With DFT (LDA), we obtain for CsCl-type LuAu (+1% biaxial strain in the (001) plane) a density of states within about 0.2 eV of the Fermi level of 0.491 states/eV per atom and a mean Fermi velocity of 6.969 10⁵ m/s.
With DFT (LDA), we obtain for NaTiS2 [R-3m] a density of 3.317 g/cm³, a mean distance to the nearest neighbour of 2.514 Å, a lattice constant a of 3.437 Å, a lattice constant c of 19.82 Å and a mean distance from the Ti site to its 6 nearest neighbours of 2.439 Å. As measured, it has a = 3.469, c = 20.58 Å (diffraction).
With DFT (r2SCAN), we obtain for MoPtS3Se [Pm] a density of states within about 0.2 eV of the Fermi level of 0.191 states/eV per atom and a largest spin moment on one atom of 0.051 μB.
With PET-OMat-S (machine-learned potential), we obtain for K5AgSe3 [P-62m] (+1.5% biaxial strain in the (0001) plane, other dimensions held) an energy relative to the unstrained cell of 2.381 meV/atom and a mean in-plane stress, positive in tension of 0.616 GPa.
Calculations on Rb2KInF6 [Fm-3m] (+1.2% biaxial strain in the (001) plane) with DFT (r2SCAN) yield an electron effective mass of 0.56 m_e.
Calculations on anti-Ruddlesden-Popper Ba4Sb2O with DFT (PBE) yield a formation energy of -1.50 eV/atom.
Calculations on rhombohedral Sb (+2.25% shear strain between [0001] and [1-100]) with PET-OMat-S (machine-learned potential) yield an energy relative to the unstrained cell of 1.198 meV/atom and a shear stress of 0.512 GPa.
Calculations on Sn2SiGeO8 [Immm] (-2.25% biaxial strain in the (001) plane) with DFT (PBE) yield a hole mass (harmonic mean over directions) of 1.383 m_e.
With DFT (PBEsol), we obtain for La3ScN [Pm-3m] a density of 5.997 g/cm³, a mean distance to the nearest neighbour of 2.755 Å, a lattice constant a of 5.088 Å and a mean distance from the Sc site to its 12 nearest neighbours of 3.598 Å.
With PET-OMAD-S (machine-learned potential), we obtain for ordered Sn0.0625Si0.4375Ge0.5 [P-4m2] (remark: without LO-TO splitting) a highest zone-center phonon of 396 cm-1.
With DFT (PBE), we obtain for ordered Sc0.5Al0.5N [R-3m] (remark: without LO-TO splitting) a highest zone-center phonon of 668 cm-1.
Calculations on Hf2CN [P4/mmm] with DFT (PBE) yield a volume of 12.1 Å³/atom.
With PET-OMat-S (machine-learned potential), we obtain for RuGe [Pm-3m] (+2.4% uniaxial strain along [001]) a volume of 14.2 Å³/atom.
Calculations on NaCoS2O8 [Pnnm] with PBE+U yield a lattice constant a of 4.675 Å, a lattice constant b of 9.983 Å and a lattice constant c of 6.804 Å.
Calculations on Co2GaSn [P4/mmm] with DFT (PBE) yield a mean Fermi velocity of 4.688 10⁵ m/s and a largest spin moment on one atom of 0.736 μB.
With DFT (PBEsol), we obtain for Ba2ZrTiO6 [P4mm] a static dielectric constant of 53.3.
Calculations on ordered Rb0.6Na0.4Br [I4/mmm] (at 2 GPa) with SevenNet-l3i5 (machine-learned potential) yield a volume of 33.6 Å³/atom.
Calculations on In2Al2N3Sb [P3m1] with r²SCAN+D3(BJ) yield a volume of 16.4 Å³/atom.
Calculations on hexagonal close-packed Al with DFT (PBEsol) (remark: doubtful) yield a mean Fermi velocity of 14.73 10⁵ m/s.
With rev-vdW-DF2, we obtain for HfTaNbC3 [P3m1] (-3% uniaxial strain along [0001]) a volume of 11.3 Å³/atom.
Calculations on a 2D sheet of HfPt2SSe5 (+2% uniaxial strain along a shortest lattice vector) with PW91 (remark: doubtful) yield an ionization potential of 5.63 eV.
Calculations on MnNi2In [Fm-3m] (on the lattice of MnCu2In) with MACE-MPA-0 (machine-learned potential) yield a shear modulus (Hill average) of 31.50 GPa, a Young's modulus (Hill average) of 84.52 GPa, an elastic constant C11 of 102.8 GPa, an elastic constant C12 of 81.97 GPa, an elastic constant C44 of 63.27 GPa and a Poisson's ratio (Hill average) of 0.342.
Calculations on InGaO3 [R3c] with DFT (r2SCAN) yield a lowest optical phonon at the zone centre (negative if imaginary) of 139.2 cm⁻¹.
Calculations on D022 TaAl3 [I4/mmm] with PET-MAD-S 1.6 (machine-learned potential) (remark: without LO-TO splitting) yield a highest zone-center phonon of 357 cm-1.
Calculations on CuF2 [Pbca] with LDA+U yield a volume of 10.0 Å³/atom. Experiment gives CuF2 (P21/c) a volume of 11.45 Å³/atom (diffraction).
With hybrid DFT (HSE06), we obtain for a 2D sheet of ZrSnS2Se2 an ionization potential of 6.58 eV.
Calculations on Pt2AgIn [P4/mmm] with DFT (PBEsol) yield a density of 15.59 g/cm³, a mean distance to the nearest neighbour of 2.824 Å, a lattice constant a of 4.099 Å, a lattice constant c of 3.885 Å and a mean distance from the Ag site to its 12 nearest neighbours of 2.849 Å.
Calculations on orthorhombic SrHfO3 [Pnma] (+1.2% biaxial strain in the (001) plane) with DFT (PBEsol) yield a calculated smallest direct gap of 4.241 eV. As measured, SrHfO3 (Pnma) has a band gap of 6.1 eV (film, spectroscopic ellipsometry).
Calculations on Sn2CGe [P3m1] with DFT (PBEsol) yield a density of states within about 0.2 eV of the Fermi level of 0.243 states/eV per atom, a mean Fermi velocity of 4.053 10⁵ m/s, a shear modulus (Hill average) of 31.76 GPa, a Young's modulus (Hill average) of 83.36 GPa, an elastic constant C11 of 107.1 GPa and an elastic constant C12 of 54.01 GPa.
Calculations on LuRe6Sn6 [P6/mmm] (+2.4% biaxial strain in the (0001) plane, other dimensions held) with DFT (PBEsol) yield a calculated band gap of 0.00 eV.
Calculations on W2B [I4/mcm] with PW91 yield a density of states within about 0.2 eV of the Fermi level of 0.577 states/eV per atom.
With DFT (PBE), we obtain for trigonal BaSi2 [P-3m1] a lattice constant a of 4.072 Å, a lattice constant c of 5.352 Å, a density of 4.181 g/cm³ and a mean distance to the nearest neighbour of 2.736 Å. In the lab, it shows a = 4.047, c = 5.33 Å (diffraction) and a density of 4.26 g/cm³ (high-pressure form, EuGe2 type).